DFT results

Crystal; Symmetry; Method; Remark; Result; expt.
Sc2ZrAs2Se2; P21/m, monoclinic; r²SCAN+rVV10; -; magnetic moment 0.00 μ_B/atom; -
NaCuS; Cmme, orthorhombic; HSE06; -; calculated electronic band gap 2.52 eV; -
Co2HTeO6; P21, monoclinic; r2SCAN; -; formation energy -1.12 eV/atom; -
NaMn2F5; P-1, triclinic; r2SCAN; -; "D_calc 3.67 g/cm³; decomposition energy (negative if stable) 21 meV atom⁻¹; energy of cohesion 4.39 eV/atom"; -
ScZrBi; I4/mmm; HSE06; -; calculated electronic band gap 0.00 eV; -
AgAl3S5; Cm; r²SCANh; -; "calculated smallest direct gap 2.82 eV; D_calc 2.97 g/cm³; decomposition energy (negative if stable) 61 meV atom⁻¹"; -
CsCuCl3; P-3, trigonal; r²SCAN+rVV10; the magnetic order is undecided; "largest atom-resolved magnetic moment 0.56 μ_B; net magnetization 0.02 T; energy change from FM to the most stable non-FM ordering -4 meV per magnetic atom"; CsCuCl3 (P6122): ordered moment 0.58 μB (for Cu, at 4.2 K, by neutron diffraction, on a single crystal)
Cs2NaAlF6; Fm-3m, cubic; r2SCAN; -; formation energy -3.42 eV/atom; -
V2O5; Cc, monoclinic; PBEsol, harmonic; -; "lowest zone-centre optic phonon wavenumber calculated with PBEsol (negative when imaginary) 63 cm⁻¹; PBEsol maximum zone-center phonon frequency without the nonanalytic term 1057 cm⁻¹; minimum phonon wavenumber over wave vectors that double the unit cell (DFT-PBEsol, negative when imaginary) 40 cm⁻¹; highest phonon frequency calculated with PBEsol 1060 cm⁻¹"; V2O5 (layered V2O5 (PDF 41-1426), Pmmn): highest zone-centre phonon 996 cm⁻¹ (powder, operando Raman spectroscopy)
CaBe(CO3)2; C2; HSE06; -; volume 13.8 Å3/atom; -
KMnCl3; Pnma, orthorhombic; r²SCAN+rVV10; -; magnetic moment 0.00 μ_B/atom; -
Rb2MnCl5; Cmc21, orthorhombic; r²SCAN+U; -; "largest atom-resolved magnetic moment 3.78 μ_B; net magnetization 0.19 T; energy change from FM to the most stable non-FM ordering 1 meV per magnetic atom"; -